Calculated properties

We ran GAM on tetragonal Pt<sub>5</sub>Cu<sub>3</sub> in P4/mmm and found that its heat of formation is -0.09 eV atom⁻¹.
When monoclinic Zr<sub>2</sub>W<sub>2</sub>N<sub>3</sub> in C2/m (-1.6% uniaxial deformation along [100]) is calculated with DFT-HSE06, the mean density of states in a window of roughly ±0.2 eV centred on E<sub>F</sub> is 0.180 states/eV per atom, the E(ε) − E(0) is 3.107 meV atom⁻¹ and the uniaxial tensile stress (negative in compression) is -5.369 GPa.
We ran DFT-PBEsol on monoclinic Pd<sub>3</sub>Co<sub>2</sub>In<sub>2</sub> in C2/m (-3% (100) biaxial strain) (remark: doubtful: the average over energy may be far from the value at the Fermi level itself, and can even change the other way) and found that its mean density of states in a window of roughly ±0.2 eV centred on E<sub>F</sub> is 0.842 states/eV per atom.
When KLiTeBr4Cl2 in C2 is calculated with MACE-MPA-0+D3(BJ) (machine-learned potential), the Hill shear modulus is 5.85 GPa, the Hill-averaged Young's modulus is 15.65 GPa, the Poisson's ratio from the Hill-averaged bulk and shear moduli is 0.339, the v<sub>L</sub> (polycrystal) is 2.688 km s⁻¹, the polycrystalline shear wave velocity is 1.328 km s⁻¹ and the Debye temperature derived from elastic moduli is 140.7 K.
We ran DFT-r2SCAN on orthorhombic LuFeSi in Pnma and found that its heat of formation is -0.45 eV atom⁻¹.
We ran DFT-r2SCAN on orthorhombic MnVO<sub>4</sub> in Cmmm (remark: doubtful) and found that its net spin moment is 0.67 Bohr magnetons per atom.
When tetragonal HfZrIr<sub>2</sub>Co<sub>2</sub>In<sub>2</sub> in P-4m2 is calculated with DFT-r2SCAN, the bulk elastic modulus is 176 GPa.
We ran DFT (LDA) on orthorhombic CoCu<sub>4</sub>Al<sub>7</sub> in Cmm2 (P = 16 GPa) and found that its mean density of states in a window of roughly ±0.4 eV centred on E<sub>F</sub> is 0.363 states/eV per atom.
We ran rSCAN on Cu2HgSnS4 in I-42m and found that its theoretical band gap E<sub>g</sub> is 0.00 eV. Experimentally, it has a band gap of 0.83 eV (powder, UV/Vis/NIR diffuse reflectance).
We ran HISS on monoclinic SrSi<sub>4</sub>O<sub>9</sub> in C2 (remark: doubtful) and found that its harmonic mean of the directional hole effective masses is 2.057 m_e.
When orthorhombic TaCoSe<sub>5</sub> in Cmcm is calculated with rVV10, the V/N is 21.7 Å³ per atom.
When tetragonal MnNi<sub>6</sub>In in P4/mmm is calculated with SevenNet-0 (machine-learned potential), the lowest Γ-point phonon frequency excluding acoustic modes (imaginary reported as negative) is 84.42 cm⁻¹.